Simulation summary

LiZnVO4 (Pc) was studied in DFT-r2SCAN, where its volume per atom equals 13.0 A^3/atom.
Within optB86b-vdW, orthorhombic strontium dihydride is found to have a volume per atom of 14.6 A^3/atom. In experiments on SrH2 (Pnma), the volume is 14.93 Å³/atom (293 K, diffraction).
tripotassium sodium disulfate (P-3m1) was studied in r2SCAN+rVV10, where its volume per atom equals 14.7 A^3/atom. In the lab, it shows a volume of 14.59 Å³/atom (diffraction).
LaBiSe (P4/nmm) was studied in DFT-r2SCAN, where its volume per atom equals 29.8 A^3/atom.